Q: What does r2SCAN give for Cu5NiGa2S8 [Imm2]?
A: The ratio of the second-largest to the largest principal plasma energy is 0.90, the total solar absorptance of a smooth, flat surface is 57 %, the visible light transmission (VLT) at 200 nm film thickness is 3 %, the −ε′/ε″ (555 nm) is 0.00, the spectral reflectance at 555 nm is 13 % and the reflectance contrast between polarisations at 555 nm is 3 points.

Task: estimate the r2SCAN result for Ti3Po2O10 [P1].
Answer: incompressibility 85 GPa

Q: What does HSE06 give for Mg3CdZn2Te6 [Cm]?
A: The computed direct band gap is 2.28 eV and the computed band gap with SOC is 2.00 eV.

Q: What does r²SCAN+rVV10 give for the (110) surface of BaTaVO6 [Pmc21]?
A: The γ_surf is 0.87 J m-2.

Task: estimate the HSE06 result for CaPd3O4 [Pm-3n].
Answer: computed energy band gap 0.34 eV
Experimentally, it has a band gap of 0.25 eV (cubic NaPt3O4-type, ceramic, transport measurements).

Q: What does r2SCAN give for a (001)-oriented Dy2Ni2PbSb surface [P-4m2] (without spin polarization)?
A: The γ_surf is 1.19 J m-2.

Q: What does r2SCAN give for Ag2HgGeSe3S [Cm] (carriers: holes, per-atom: 0.05)?
A: The r2SCAN-calculated critical temperature for superconductivity at a hole doping level of 0.05 per atom is 0.7 K, the superconducting critical temperature T_c at a hole doping of 0.05 per atom (anisotropic theory, r2SCAN) is 0.8 K, the r2SCAN electron-phonon coupling constant λ at a doping of 0.05 holes per atom is 0.52 and the logarithmic average frequency of the Eliashberg function α²F(ω) from r2SCAN with 0.05 doped holes per atom is 5.1 meV.

Task: estimate the Boltzmann equation in PET-MAD, on a structure that the potential relaxed and DFT didn't result for CaHf2CoNiBiSb2 [P3m1] (temperature: 300).
Answer: ratio of coherences' conductivity κ_C to total lattice thermal conductivity at 300 K (Boltzmann equation, machine-learned force field) 6.00 %, fractional four-phonon scattering rate Γ_4/Γ_tot of heat-carrying phonons at 300 K from the Boltzmann transport equation (BTE) using an ML interatomic potential 7.0 %, cutoff MFP giving half of the total lattice thermal conductivity at 300 K by the BTE with a machine-learned force field 19.4 nm, lattice thermal conductivity along the a axis at 300 K from the Boltzmann transport equation with a machine learning interatomic potential 2.90 W m-1 K-1, b-axis lattice thermal conductivity at 300 K (machine-learned interatomic potential, phonon BTE) 2.90 W m-1 K-1 and lattice thermal conductivity κ_L in the c direction at 300 K from the phonon BTE with a machine learning interatomic potential 0.83 W m-1 K-1

Task: estimate the a learned potential, at 300 K with vibrations, on a structure that the potential relaxed and DFT didn't result for Ca4Al6O12Te [I-43m].
Answer: vibrationally corrected equilibrium volume at 300 K (machine learning interatomic potential) 16.65 Å^3/atom

Q: What does PBEsol give for HoScZn [Pnma] (remark: 4f moments left out)?
A: The magnetic moment is 0.00 μ_B/atom.

Task: estimate the r²SCANh result for ilmenite CdTiO3 [R-3] (remark: without LO-TO splitting).
Answer: highest optical phonon frequency at Γ 708 cm^-1
In experiments on it, the highest zone-centre phonon is 694 cm⁻¹ (powder, Raman spectroscopy).

Q: What does r²SCAN+rVV10 give for Cu11CoIn4S16 [P-4m2]?
A: The incompressibility is 83 GPa.

Q: What does r²SCAN+rVV10 give for Cs3In2Sb3 [Cmcm]?
A: The shear elastic modulus is 10 GPa and the Young's modulus is 24 GPa.

Q: What does HSE06 with spin-orbit coupling where it matters, at 300 K give for ZrNb2WO4(AsO4)4 [P4] (carriers: holes)?
A: The density of states effective mass of holes calculated with the HSE06 hybrid functional is 4.47 m0.

Task: estimate the r2SCAN result for fergusonite GdNbO4.
Answer: absolute ratio of negative- to positive-Grüneisen mode contributions to thermal expansion at 300 K, calculated with r²SCAN 0.00 % and α_V/3 at 300 K (r2SCAN, full QHA) 11.5 ppm/°C

Q: What does r2SCAN give for the (010) surface of Er2SnS5 [Imm2]?
A: The γ_surf is 0.12 J m-2.

Task: estimate the HSE06 result for pyrite-type NiAs2.
Answer: computed energy band gap 0.00 eV
When NiAs2 (β, rammelsbergite, marcasite type, Pnnm) is measured, the band gap is 0.05 eV (ceramic, approximate thermal gap from 400-500 K data, sintered sample, resistivity versus temperature).

Task: estimate the linear response in r²SCAN result for BaZnGa [P6/mmm] (spin-orbit: if heavy).
Answer: λ 0.54

Q: What does Boltzmann equation in PET-MAD, on a structure that the potential relaxed and DFT didn't, with Cs's mass set to 39.1 give for Cs2BaSnTe4 [P21/c] (temperature: 300, mass of: Cs, mass: 39.1)?
A: The relative coherence contribution to the lattice thermal conductivity at 300 K (BTE, machine-learned potential, mass of one element modified) is 36.10 %, the relative contribution of four-phonon processes to the scattering of heat-carrying modes at 300 K, from the Boltzmann transport equation with a machine-learned potential and one element's atomic mass modified is 9.1 %, the phonon MFP at 50% κ_L accumulation at 300 K from the MLIP-based BTE with the atomic mass of one element modified is 11.9 nm, the a-axis phonon thermal conductivity κ_ph at T = 300 K (Boltzmann transport, machine-learned force field, one element's mass artificially changed) is 0.30 W m-1 K-1, the b-axis lattice thermal conductivity κ_lat at 300 K with mass substitution on one element (machine-learned interatomic potential, phonon BTE) is 0.29 W m-1 K-1 and the c-axis lattice thermal conductivity κ_l at T = 300 K from Boltzmann transport with a machine-learning force field (MLFF) and a modified mass for one atomic species is 0.30 W m-1 K-1.

Q: What does r²SCAN's bands fitted to HSE06's (with spin-orbit coupling) give for MgZnAsBr [P-3m1] (temperature: 900, bands: hse06, carriers: electrons, doping: 19)?
A: The HSE06 band gap of the underlying bands, including spin–orbit coupling is 1.42 eV.

Q: What does HSE06 give for CaAs2O6 [P-31m] (temperature: 300)?
A: The lattice thermal conductivity along the c axis at 300 K (BTE, HSE06) is 7.50 W m-1 K-1.

Task: estimate the r2SCAN result for YThB5 [Pnma].
Answer: cell volume per atom 13.0 Å^3/atom

Q: What does r²SCAN+D4 give for TiS2 [R-3m]?
A: The formation energy from the elements is -1.51 eV/atom.
As measured, TiS2 (A (low-temperature solid), P-3m1) has a formation enthalpy of -407.1 kJ/mol (298 K).

Task: estimate the r2SCAN result for a (111)-oriented NbZn2Ga surface [P4/mmm].
Answer: electron work function 4.60 eV